DFT results

Crystal & Space group & System & expt. & Theory & Remark & Computed band gap [eV] \\
\hline
FePt2Ni & P3m1 & - & - & r²SCAN & - & 0.00 \\
InAlP2 & P-4m2 & +1% biaxial strain in the (001) plane, other dimensions held & In0.5Al0.5P (zincblende random alloy, F-43m): smallest direct gap 2.6 eV (film, low-temperature optical absorption) & GW (G₀W₀@PBE) & - & 2.14 \\
SnGe3S4 & Pm, #6 & +1% uniaxial strain parallel to [100] & Ge0.75Sn0.25S (Pnma): band gap 1.4 eV (nanostructure, diffuse reflectance) & HSE06 & doubtful & 0.44 \\
wurtzite GaN & - & at 3 GPa & GaN (P63mc) at ambient pressure: band gap 3.36 eV (300 K, direct) & LDA & - & 2.07 \\
HgZnS2 & P3m1 & -2.4% biaxial strain in the (0001) plane & - & HSE06@PBE & - & 1.39 \\
NbAs & I4_1md, #109 & - & band gap 0 eV (metallic, no gap) & optB86b-vdW & - & 0.00 \\
TaScO4 & P2/c, #13 & at 10 GPa & - & LDA & - & 4.04 \\
MoWO6 & - & 2D slab & - & LDA & - & 1.32 \\
Zn3SSe2 & P3m1 & - & - & GW (G₀W₀@PBE) & - & 2.49 \\
Pd2BaP2 & P4/mmm, #123 & - & - & revPBE & - & 0.00 \\
Ga2AlPAs2 & C2 & - & - & HSE06@PBE & - & 2.06 \\
BeBr2 & P3_121, #152 & - & - & PBEsol & - & 5.06 \\
ZnNiTa6 & Pm-3, #200 & - & - & LAK & - & 0.00 \\
zinc blende CdTe & - & - & band gap 1.49 eV (300 K) & HSE06 & - & 1.54 \\
Zn3InAlO6 & R3m & +1.5% uniaxial strain along [11-20] & - & PBE & - & 1.25 \\
SnSiO4 & Cmmm, #65 & - & - & HSE06@PBE & - & 3.66 \\
SbFeO2F2 & C2/c, #15 & at 8 GPa & - & r²SCAN & doubtful & 1.09 \\
Ni2PdIrGe4 & Pm, #6 & - & - & WC & - & 0.00 \\
SnO & Pmn21 & at 1 GPa & SnO (P4/nmm) at ambient pressure: band gap 0.7 eV (indirect, approximate) & GW (G₀W₀@PBE) & - & 2.03 \\
LiTaO3 & R-3c & - & LiTaO3 (R3c): band gap 4.7 eV & HSE06@PBE & - & 5.17 \\
WMoTe4 & P-6m2 & - & - & GW (G₀W₀@PBE) & - & 1.03 \\
AlGaInP3 & Cm, #8 & +0.5% uniaxial strain parallel to [010] & - & PBE+D3 & - & 1.56 \\
MgScGe & P6_3/mmc, #194 & - & - & PBE & - & 0.00 \\
AlGaN2 & Pmn2_1, #31 & - & - & PBEsol & - & 2.90 \\
NiCoFe & I4mm, #107 & biaxial ε_∥ = -1%, (100) plane & - & LDA & - & 0.00 \\
InNbSe2Te2 & P-6m2 & - & - & rev-vdW-DF2 & - & 0.00 \\
TlIn2 & P6/mmm & on the lattice of TlBi2 & - & vdW-DF-cx & - & 0.00 \\
NiCo2Li3O6 & C2/m, #12 & biaxial ε_∥ = -1.6%, (001) plane & - & LDA & - & 0.00 \\
Al6Zr10O & P-31m, #162 & - & - & r²SCAN & - & 0.00 \\
PbSnF2Br2 & P4mm & - & - & PBE & - & 2.09 \\
Al2SeS & P-6m2, #187 & biaxial ε_∥ = +0.8%, (0001) plane & - & PBEsol0 & - & 2.58 \\
Hf3Si3N8 & P-6, #174 & - & - & HSE06@PBE & - & 3.56 \\